2H-ScCuO2 (P63/mmc), -2.4% biaxial strain in the (10-10) plane
functional: DFT (r2SCAN)
volume: 12 Å³ per atom
expt.: unstrained ScCuO2 (P63/mmc): volume 12.79 Å³/atom (250 K, diffraction)

K5AuAs2 (P6_3/mmc, hexagonal), +0.8% isotropic strain within the (10-10) plane
functional: DFT (PBEsol)
energy relative to the unstrained cell: 0.483 meV/atom
mean in-plane stress, positive in tension: 0.311 GPa